{"formula": "TiPtSi2", "sg": "Pmmm", "case": "-3% uniaxial strain along [010], other dimensions held", "xc": "r2SCAN", "calculated bandgap [eV]": 0.00}
{"formula": "CaTiIrAl", "sg": "P4/nmm", "xc": "HSE06", "calculated bandgap [eV]": 0.00}
{"formula": "Hf6Ga2C", "sg": "P4/mmm", "case": "on the lattice of Ti6Ga2C", "xc": "BEEF-vdW", "calculated bandgap [eV]": 0.00}
{"formula": "AgCu", "sg": "R-3m", "case": "-0.75% uniaxial strain along [0001]", "xc": "SCAN+rVV10", "calculated bandgap [eV]": 0.00}
{"formula": "LuInH4F2", "sg": "I4/mmm", "xc": "HSE12s", "calculated bandgap [eV]": 3.28}
{"formula": "Cs2KHS2O8", "sg": "C2/m", "xc": "HSE06", "calculated bandgap [eV]": 7.13}
{"formula": "C12H8AgN5O3", "sg": "C2", "case": "at 4 GPa", "xc": "PBEsol+D3(BJ)", "calculated bandgap [eV]": 1.25}
{"formula": "Hf7P3", "sg": "P6_3mc", "xc": "HSE06", "calculated bandgap [eV]": 0.00}
{"formula": "Pb2LaBiO6", "sg": "C2/m", "xc": "evGW0@r2SCAN", "calculated bandgap [eV]": 2.87}
{"formula": "ThZrTiO6", "sg": "Cm", "case": "-1.6% uniaxial strain along [100]", "xc": "HSE06", "calculated bandgap [eV]": 5.03}
{"formula": "Na3Cu3As2Se2S6", "sg": "P1", "case": "on the lattice of Na3Cu3P2Se2S6", "xc": "B3LYP", "calculated bandgap [eV]": 2.27}
{"formula": "Ba2H3Br", "sg": "P-3m1", "xc": "HSE06", "calculated bandgap [eV]": 3.12}
{"formula": "C5FeSe5", "sg": "C2/c", "xc": "HSE06", "calculated bandgap [eV]": 2.24}
{"formula": "MgCd2Sn2S5", "sg": "R-3m", "case": "on the lattice of MgCd2Sn2Se5", "xc": "r2SCAN", "calculated bandgap [eV]": 0.85}
{"formula": "CuZnHgBTe4", "sg": "I-4", "xc": "TASK", "calculated bandgap [eV]": 0.80}
{"formula": "La2HfRh4Ge3", "sg": "P-4m2", "case": "+1% biaxial strain in the (100) plane", "xc": "r2SCAN", "calculated bandgap [eV]": 0.00}
{"formula": "AgCuF6", "sg": "P312", "xc": "rVV10", "calculated bandgap [eV]": 0.00}
{"formula": "C2H6Zn", "sg": "P2_1/c", "xc": "HSE06+D3", "calculated bandgap [eV]": 5.46}
{"formula": "C2H6Cd", "sg": "P2_1/c", "xc": "HSE06+D3", "calculated bandgap [eV]": 4.87}
{"formula": "vacancy-ordered double perovskite Cs2PtCl6", "case": "+1.6% uniaxial strain along [110]", "xc": "HSE06", "calculated bandgap [eV]": 3.45, "experimental value": "unstrained Cs2PtCl6 (Fm-3m): optical gap 2.16 eV (powder)"}
{"formula": "CrIr2Sn", "sg": "Fm-3m", "xc": "r2SCAN", "calculated bandgap [eV]": 0.00}
{"formula": "CoPt3Ni3", "sg": "Imm2", "xc": "HISS", "calculated bandgap [eV]": 0.00}
{"formula": "Hf2Pd2GaBi", "sg": "P-4m2", "xc": "HSE06", "calculated bandgap [eV]": 0.43}
{"formula": "MgTl2CdF6", "sg": "P4/mmm", "case": "at 3 GPa", "xc": "HSE06", "calculated bandgap [eV]": 5.04}
{"formula": "Sr3Cu2Fe2O5Se2", "sg": "I4/mmm", "xc": "LDA", "calculated bandgap [eV]": 0.00}
{"formula": "cubic InN", "xc": "HSE06", "calculated bandgap [eV]": 0.48, "experimental value": "band gap 0.61 eV (zincblende, direct)"}
{"formula": "Mg2ScCrO6", "sg": "C2/m", "case": "on the lattice of Mg2ScMoO6", "xc": "HSE06", "calculated bandgap [eV]": 0.76}
{"formula": "Al5NPAs3", "sg": "R3m", "case": "at 6 GPa", "xc": "HSE12s", "calculated bandgap [eV]": 0.70}
{"formula": "CuBSSe", "sg": "Cc", "case": "at 8 GPa", "xc": "HSE06", "calculated bandgap [eV]": 2.19}
{"formula": "CaIn2Bi2", "sg": "P6_3/mmc", "xc": "PBEsol", "calculated bandgap [eV]": 0.00}
{"formula": "InGa3Al2N6", "sg": "C222", "case": "-3% biaxial strain in the (001) plane", "xc": "evGW0@PBEsol", "calculated bandgap [eV]": 3.10}
{"formula": "Hf3ZrSe3Te5", "sg": "P3m1", "case": "at 3 GPa", "xc": "N12-SX", "calculated bandgap [eV]": 0.00}